Calculated properties

Formula & Symmetry & Case & Theory & Remark & Result & measured \\
\hline
Co$_5$La$_2$B$_4$ & Fmmm, No. 69 & Ru on the Co site (Ru$_\text{Co}$) (site 1 of 3), 1 in 15 & GGA-PBEsol & - & substitution energy -0.29 eV & - \\
Pt$_2$Ta & - & (001)-oriented slab, about 8 Å thick ({11-20} on the underlying hexagonal axes), with V for the outermost Ta & optB88-vdW & - & density of states within about 0.2 eV of the Fermi level 0.697 states/eV per atom & - \\
In$_4$GeS$_3$ & Pmmn, No. 59 & Au on the Ge site (Au$_\text{Ge}$), 1 in 4 & SG4 & - & density of states within about 0.4 eV of the Fermi level 0.196 states/eV per atom & - \\
PbCGe$_2$Si$_6$ & Cm, No. 8 & - & SOGGA & - & volume 19.1 Å³/atom & - \\
Ti$_6$C$_5$O & C2/m, No. 12 & (010) facet, 9.1 Å film & HSE & - & density of states within about 0.2 eV of the Fermi level 0.330 states/eV per atom & - \\
ZrNb2Al & P4/mmm & neutral Zr vacancy, 32-atom cell, from the pure elements & r2SCAN+SOC & doubtful: it includes the strain energy of another functional's geometry & defect formation energy 3.09 eV & - \\
NiRb$_2$Cl$_5$ & I4mm, No. 107 & S on the Cl site (S$_\text{Cl}$) (site 2 of 2), 1 in 20 & r2SCAN0 & - & computed widest gap near the Fermi level 1.993 eV; computed gap between filled and empty levels 1.993 eV; net spin moment of the cell 5 μB; largest spin moment on one atom 1.317 μB & - \\
FrLi2As & Pmmn & - & PET-MAD-S 1.6 (machine-learned potential) & - & bulk modulus 19 GPa & - \\
TlOsO$_3$ & R$\bar{3}$, No. 148 & neutral Tl antisite on the Os site (Tl$_\text{Os}$), 40-atom cell & r²SCAN & - & computed widest gap near the Fermi level 0.368 eV & - \\
Sn$_3$TiS$_8$ & P2/m, No. 10 & 2D sheet, 1 layer & HSE06+D3 & - & mean distance to the nearest neighbour 2.504 Å; height between the outermost atoms 2.934 Å; lattice constant a 3.584 Å; lattice constant b 12.52 Å & - \\
Mg3Y2Au4 & P-3m1 & - & r²SCAN & - & volume 21.0 Å³/atom & - \\
CsMnBr3 & P63/mmc & - & r2SCAN+rVV10 & not the ground state & volume 31.8 Å³/atom & volume = 32.76 Å³/atom (diffraction) \\
Nb$_2$TaN$_3$ & P$\bar{3}$m1, No. 164 & Zr on the Nb site (Zr$_\text{Nb}$) (site 1 of 2), 1 in 16 & SG4 & - & substitution energy -1.06 eV & - \\
MnI2O6 & P21 & - & GGA-PBEsol & not the ground state & largest spin moment on one atom 4.307 μB & ordered moment = 4.26 μB (for Mn, 1.6 K, neutron powder diffraction) \\
Cu$_2$SrO$_3$ & Cmmm, No. 65 & - & r2SCAN+D3(BJ) & - & density of states within about 0.4 eV of the Fermi level 0.304 states/eV per atom & - \\
Sb$_4$P$_3$Se & Pm, No. 6 & - & HSE & doubtful: it relaxed to a cell whose proportions differ from the given one's by over 8% & density of states within about 0.4 eV of the Fermi level 0.252 states/eV per atom & - \\
LaOH & R$\bar{3}$m, No. 166 & (11$\bar{2}$0) facet, 10.0 Å film & r²SCAN & - & ionization energy 4.14 eV & - \\
BeCd$_2$Mg$_3$S$_3$Te$_3$ & Cm, No. 8 & - & PET-OMat-S+D3(BJ) (machine-learned potential) & - & bulk modulus 48 GPa & - \\
GaInN$_2$ & Pmc2$_1$, No. 26 & (100) facet, 8.3 Å film & HSE12 & - & ionization energy 6.11 eV & - \\
CrPt3 & I4/mmm & neutral Pt-on-Cr antisite, 32-atom cell & r²SCAN & - & density of states within about 0.4 eV of the Fermi level 0.985 states/eV per atom; spin polarisation near the Fermi level 6.26 %; net spin moment of the cell 2.562 μB; largest spin moment on one atom 3.188 μB & - \\
Bi$_4$Sn$_2$In$_5$ & P2/m, No. 10 & neutral Bi antisite on the In site (Bi$_\text{In}$) (site 2 of 3), 33-atom cell, from the pure elements & PET-OMAD-S (machine-learned potential) & - & defect formation energy 0.10 eV & - \\
Ca2O2Cl3 & C2/m & - & MACE-MPA-0 (machine-learned potential) & doubtful: it relaxed to a cell whose proportions differ from the given one's by over 8% & bulk modulus 24 GPa & - \\
ZrSc$_2$N$_3$ & Immm, No. 71 & (001) facet, 19.1 Å film & r2SCAN+D3(BJ) & - & work function 2.12 eV & - \\
trilithium tantalate & I$\bar{4}$3m, No. 217 & Zn on the Li site (Zn$_\text{Li}$), 1 in 12 & r2SCAN+rVV10 & - & net spin moment of the cell 1 μB; largest spin moment on one atom 0.410 μB & - \\